{"compound": "Na6MgCH4Cl8", "space_group": "F-43m", "method": "r2SCAN", "V/N [Å^3/atom]": 18.9}
{"compound": "Na3NbO4", "space_group": "C2/m", "measured": "volume = 12.25 Å³/atom (300 K, diffraction)", "method": "r²SCAN+rVV10", "V/N [Å^3/atom]": 11.9}
{"compound": "IrPtBa2N2", "space_group": "P42/mnm", "method": "r2SCAN", "V/N [Å^3/atom]": 20.9}
{"compound": "NbScPb2O6", "space_group": "R3m", "method": "r²SCAN+rVV10", "V/N [Å^3/atom]": 13.6}
{"compound": "ZnK2Cs2Sb2", "space_group": "R-3m", "method": "r²SCAN+rVV10", "V/N [Å^3/atom]": 46.0}
{"compound": "AlLiSi2O6", "space_group": "P21", "measured": "AlLiSi2O6 (C2/c): volume = 9.71 Å³/atom (293 K, diffraction)", "method": "r2SCAN", "V/N [Å^3/atom]": 13.0}
{"compound": "RhMgLiAs", "space_group": "F-43m", "method": "PBEsol", "V/N [Å^3/atom]": 14.2}
{"compound": "HfBCl", "space_group": "R3m", "method": "r²SCAN+rVV10", "V/N [Å^3/atom]": 15.0}
{"compound": "Li7Be4Si3B", "space_group": "P-43m", "method": "r2SCAN", "V/N [Å^3/atom]": 11.4}
{"compound": "HfMgTl2S4", "space_group": "I-42m", "method": "r²SCAN+rVV10", "V/N [Å^3/atom]": 25.0}
{"compound": "MgZnPI", "space_group": "Pna21", "method": "r2SCAN", "V/N [Å^3/atom]": 29.7}
{"compound": "RbAu2", "space_group": "P6/mmm", "method": "r²SCAN+rVV10", "V/N [Å^3/atom]": 29.4}
{"compound": "NbO2Cl", "space_group": "Ama2", "method": "optB86b-vdW", "V/N [Å^3/atom]": 18.4}
{"compound": "Ti3BeN4", "space_group": "R3m", "method": "r²SCAN+rVV10", "V/N [Å^3/atom]": 9.1}
{"compound": "FeSr2H6", "space_group": "Fm-3m", "method": "r²SCAN+rVV10", "V/N [Å^3/atom]": 11.1}
{"compound": "ThLuAsS", "space_group": "R3m", "method": "r2SCAN", "V/N [Å^3/atom]": 23.2}